DFT results

HSE06 gives YInO3 (P6_3/mmc, no. 194) a mass density of 5.942 g/cm³, a mean nearest-neighbor separation of 2.144 angstrom, a lattice constant a of 3.628 angstrom, a c-axis lattice parameter of 12.35 angstrom and an average of the 6 shortest interatomic distances from the Y site of 2.311 angstrom.
PBEsol predicts that CuO (P4_2/mmc, no. 131) has a lowest optical phonon frequency at Γ (imaginary shown as negative) of 174.5 cm-1.
HSE06 gives InGa2Al2Sb5 (I-4m2, no. 119) a calculated band-gap energy of 0.98 eV.
PBEsol predicts that WMo2Ta (P4/mmm, no. 123) has a compression modulus of 275 GPa.
PBEsol gives Sr4YSc7O16 (Pm, no. 6) an average electronic part of the relative permittivity of 4.542 and a long-wavelength index of refraction (isotropic average) of 2.131.
GFN1-xTB (tight binding) gives Ge3C (P3m1) (-0.8% biaxial strain in the (10-10) plane) a DOS within ~0.2 eV of EF of 0.136 states/eV per atom, an energy relative to the unstrained structure of 1.047 meV per atom and an average of the two in-plane principal stresses (tension taken as positive) of -1.103 GPa.
DD-RSH-CAM gives Zn6S5Te (Cm) (+1% uniaxial strain along [010]) a calculated band-gap energy of 2.31 eV.
AM05 gives Pt2Si (I4/mmm) (-2% uniaxial strain along [001]) a calculated band-gap energy of 0.00 eV.
PBEsol+D3(BJ) gives In3Ga2P2Sb3 (C2, no. 5) (-1.6% biaxial strain in the (010) plane) (remark: doubtful: the gap is so narrow that the bands may be crossed or inverted) a calculated band-gap energy of 0.09 eV.
PBEsol predicts that ScZr2Mg (I-4m2, no. 119) has a volume per atom of 21.9 Å3/atom.
Experiment gives CoPt (P4/mmm) an ordered moment of 1.7 μB (for Co, on a powder). BLYP gives fct CoPt (-2.4% uniaxial strain along [110]) a DOS within ~0.2 eV of EF of 1.133 states/eV per atom, a mean Fermi speed of 3.812 10⁵ m/s, a spin polarisation in the vicinity of the Fermi level of -65.99 % and a maximum spin magnetic moment on a single atom of 1.954 μ_B.
rSCAN predicts that B4N2PAs (P3m1, no. 156) has a DOS within ~0.2 eV of EF of 0.046 states/eV per atom.
PET-MAD-S 1.6 (machine-learned potential) predicts that V2AlC MAX phase (-3% uniaxial strain along [11-20]) (remark: without LO-TO splitting) has a highest phonon wavenumber at q = 0 (without LO–TO splitting) of 727 cm-1.
PET-OMat-S (machine-learned potential) gives KNa3SiCN4 (Cm, no. 8) a formation energy from the elements of -0.32 eV atom⁻¹.
r2SCAN+D3(BJ) gives Y2H2SeS3 (Pm) (+1.5% uniaxial strain along [010]) a calculated band-gap energy of 2.38 eV.
PBEsol predicts that ordered Sn0.5Ge0.2Si0.3 (R3m, no. 160) (at 1 GPa) has a volume change of -1.813 %.